Simulation summary

hexagonal TaSi2 (0001) surface, 10.9 Å film by MS2 → workfunction 4.22 eV; vs observed: TaSi2 (P6222): work function = 4.71 eV (298 K)
Fe5Ni (Cmmm), (010) surface, 3.9 Å film by DFT (PBE) → workfunction 4.64 eV
MgCdZnTe3 (P63mc) by HSE06@PBE → computed largest energy gap near the Fermi level 1.806 eV, computed ε(lowest unoccupied) − ε(highest occupied) 1.806 eV
epsilon-Ag3Sn (100) surface (Pmmn), 9.8 Å film by DFT (PBE) → specific surface energy 0.55 J/m2
Ti2InN MAX phase, neutral In on the Ti site (In_Ti), 32-atom cell by DFT-LDA → average displacement of first-nearest-neighbor atoms away from the defect site 0.096 Å, largest host-atom relaxation distance 0.134 Å
Bi3SbSe3Te3, neutral Te vacancy defect (Vac_Te) (next to 3 Bi) in a sheet, 20-atom cell by revPBE (remark: doubtful) → E_vac − E_CBM 4.53 eV
ordered In0.5Ga0.5N (Cm) by RPBE → computed largest energy gap near the Fermi level 0.633 eV, computed ε(lowest unoccupied) − ε(highest occupied) 0.633 eV; vs observed: In0.5Ga0.5N (alloy, wurtzite, P63mc): band gap = 1.75 eV (film, 295 K, optical absorption)
CoCuAl4 (P4/mmm) by DFT-LDA → mean density of states in a window of roughly ±0.4 eV centred on E_F 0.463 states/eV per atom
NiFe (10-10) surface (R-3m), 5.0 Å film by SevenNet-0 (machine-learned potential) → specific surface energy 2.24 J/m2
romarchite (SnO), nanosheet, 3 layers by rev-vdW-DF2 → cleavage energy 0.42 J/m2
Zn2SSe (R3m), neutral Se vacancy (site 2 of 2), 32-atom cell by DFT-LDA → computed largest energy gap near the Fermi level 1.209 eV, computed ε(lowest unoccupied) − ε(highest occupied) 1.209 eV
Li3TlTe3 (Pm-3m) by r2SCAN meta-GGA → volume per atom 30.8 Å³/atom
Cd2Zn2SnGeO8 (Pmm2) by PBE+D3(BJ) → electron band mass 0.15 m0
Ag3In (Cmmm), neutral Ag interstitial (Ag_i), under +0.5% of biaxial strain in the (110) plane, 32-atom cell, In-rich by PET-OMat-S (machine-learned potential) → defect formation energy 1.89 eV
Hf8N5 (P-4m2), neutral Hf vacancy defect (Vac_Hf) (site 4 of 4), 26-atom cell by r2SCAN meta-GGA → mean density of states in a window of roughly ±0.4 eV centred on E_F 0.448 states/eV per atom
ThNiIn (P-62m) by DFT (PBEsol) → heat of formation -0.50 eV atom⁻¹